Within DFT (PBEsol), tetragonal intermetallic Pt3Ni4Al7 in P4/mmm is found to have a ΔHf of -0.78 eV/atom.

A neutral Ti vacancy in TiTaNb2N4 in P4mm (32-atom cell, from the pure elements) was studied in HSE06 hybrid DFT (remark: doubtful: it includes the strain energy of another functional's geometry), where its defect formation enthalpy ΔHf equals 2.09 eV.

NaLi3C4N4 in Pm was studied in v2-sregTM, where its effective mass of electrons equals 1.65 mₑ.

A neutral O vacancy (next to 1 Ga) in ScInGa2O6 in Cm (30-atom cell, from the pure elements) was studied in r2SCAN+rVV10, where its defect formation enthalpy ΔHf equals 4.96 eV.

monoclinic La2GeI2 in C2/m was studied in rev-vdW-DF2, where its mean atomic volume equals 37.2 Å3/atom. In the lab, La2GeI2 (P-3m1) shows a volume of 37.29 Å³/atom (diffraction).

Substitutional lead on the manganese site (PbMn) in B2 PdMn in Pm-3m (1 in 16) was studied in PBEsol+DMFT, where its largest screened d-shell local moment in the paramagnetic phase equals 3.939 Bohr magnetons and its maximum equal-time d-shell moment equals 4.021 Bohr magnetons.

cubic intermetallic Mg7Sc in Fm-3m was studied in r2SCAN-L, where its average DOS within approximately ±0.4 eV of the Fermi level equals 0.727 states/eV per atom.

Within r2SCAN meta-GGA, tetragonal intermetallic Np2Ni2In in P4/mbm (remark: not the ground state) is found to have a net magnetization of 1.48 μB/atom.

Within DFT-LDA, neutral fluorine at an interstitial site (F_i) in hexagonal Ge3Si3N8 in P-6 (28-atom cell, from the pure elements) (remark: doubtful: it includes the strain energy of another functional's geometry) is found to have a defect formation enthalpy ΔHf of -0.99 eV.

Within HSE06 hybrid DFT, the (100) surface of SrRu2GeAs in I4mm (6.3 Å film) is found to have an average DOS within approximately ±0.2 eV of the Fermi level of 0.538 states/eV per atom.

Within rev-vdW-DF2, the (11-20) surface of LaZrNi2Ge2 in P-3m1 (6.3 Å film) is found to have an average DOS within approximately ±0.2 eV of the Fermi level of 1.013 states/eV per atom.

Pd2Au5AgHg in Cm was studied in DFT (PBEsol), where its ΔHf equals -0.07 eV/atom.